First-principles data

compound & symmetry & system & functional & remark & result & observed \\
\hline
Mn₂CoSi & No. 216 & - & HSE & doubtful: the cells may be in different spin or electronic states, so their differences needn't come from the stated change & maximum local spin moment 3.904 μB & - \\
chlorogermane & No. 36 & under 2 GPa pressure & HSE06+D3 & - & calculated band gap 5.98 eV & - \\
cubic double perovskite BYNO & - & - & GGA-PBEsol & - & V/N 14.8 Å³/atom & volume = 14.99 Å³/atom (diffraction) \\
Rb2PbHfSe4 & P1 & - & evGW0@r2SCAN & - & calculated band gap 2.06 eV & - \\
YCu2Al3 & P6/mmm & - & PBEsol+U & - & density of states within about 0.2 eV of the Fermi energy 0.264 states/eV per atom & - \\
Zn2Hg2S3Te & Pmmm & - & r²SCAN & - & density of states within about 0.2 eV of the Fermi energy 0.268 states/eV per atom & - \\
CuIn₂AsSe₂ & No. 119 & - & PBEsol0 & - & calculated direct band gap 1.087 eV & - \\
VMoCu₁₄ & No. 44 & - & r2SCAN+rVV10 & - & density of states within about 0.4 eV of the Fermi energy 0.534 states/eV per atom; spin polarization P close to the Fermi level 9.74 %; maximum local spin moment 2.009 μB & - \\
P₄SO₆ & No. 14 & - & RS-DDH & - & calculated direct band gap 6.154 eV & - \\
Ta₂NbN₃ & No. 174 & - & r²SCAN & - & density of states within about 0.2 eV of the Fermi energy 0.095 states/eV per atom & - \\
RhAl₅ & No. 123 & - & HSE & doubtful: it includes the strain energy of another functional's geometry & heat of formation -0.42 eV per atom & - \\
PtSn₄ & No. 68 & [100] axis strained uniaxially by -0.5% & HSE12 & - & calculated band gap 0.00 eV & unstrained PtSn4 (orthorhombic PtSn4 type, Ccce): band gap = 0 eV (metallic, no gap) \\
Al₄NP₂As & No. 156 & - & mBEEF & - & effective mass of electrons 0.20 m0 & - \\
Sc₃CoPt₂ & No. 123 & under 8 GPa pressure & PBEsol+DMFT & - & largest long-lived d-shell local moment in the paramagnetic state 0.409 μB; highest instantaneous on-site magnetic moment of the d electrons 1.481 μB; mass enhancement m*/m 1.388 & - \\
Ag₂InSbSe₄ & No. 119 & - & GGA-PBEsol & - & V/N 22.2 Å³/atom & - \\
cesium silver antimony chloride double perovskite & No. 225 & - & MS-B86bl & - & calculated direct band gap 2.500 eV & - \\
Ag9Zn & Pmmm & - & HSE & - & calculated band gap 0.00 eV & - \\
TiTaAl₆ & No. 12 & - & r²SCAN & - & V/N 15.6 Å³/atom & - \\
Ta₃Ru₃GeSi₂ & No. 189 & - & optB88-vdW & - & density of states within about 0.2 eV of the Fermi energy 0.648 states/eV per atom & - \\
CoNiV₂As₄ & No. 164 & - & r²SCAN & - & V/N 14.5 Å³/atom & - \\
SnGe₂STe₂ & No. 164 & under 1 GPa pressure & PET-MAD-S 1.6 (machine-learned potential) & - & V/N 25.5 Å³/atom & - \\
WMo6 & C2/m & - & PET-OMAD-S (machine-learned potential) & - & V/N 15.4 Å³/atom & - \\
Zn₂TlAlCl₄ & No. 8 & - & HSE & - & calculated band gap 0.00 eV & - \\
PdGa2F5 & P4/mmm & - & r²SCAN & - & V/N 17.1 Å³/atom & - \\
TlFeSe₂ & No. 12 & [010] axis strained uniaxially by -3% & TPSS & not the ground state; doubtful & calculated band gap 0.00 eV & unstrained TlFeSe2 (C2/m): band gap = 0.68 eV (electrical conductivity vs temperature) \\
Cd₃Be₂STe₄ & No. 8 & - & PET-OMAD-S (machine-learned potential) & - & Hill shear modulus 20.27 GPa; Young's modulus E in the Hill approximation 53.37 GPa; ν_VRH 0.317; longitudinal acoustic velocity (polycrystalline average) 3.688 km s⁻¹; speed of sound (shear waves, polycrystal) 1.910 km s⁻¹; θD^el 212.6 K & - \\
NbAu & Pnma & - & PET-OMat-S (machine-learned potential) & - & V/N 18.0 Å³/atom & - \\
Pb₂MoWO₈ & No. 82 & lattice fixed to that of Ba₂MoWO₈ & B1WC & - & calculated band gap 4.59 eV & - \\
Zr₂CrMnCo₂ & No. 63 & - & GGA-PBEsol & doubtful & heat of formation -0.25 eV per atom & - \\
MnFe4Pd4Ni & P4mm & - & GGA-PBEsol & doubtful & refractive index at 589 nm 2.732 & - \\
Ni₇Ge & No. 25 & - & AM05 & - & net spin moment 0.26 μB per atom & - \\
CaCrCl₆ & No. 148 & - & GGA-PBEsol & - & V/N 23.1 Å³/atom & - \\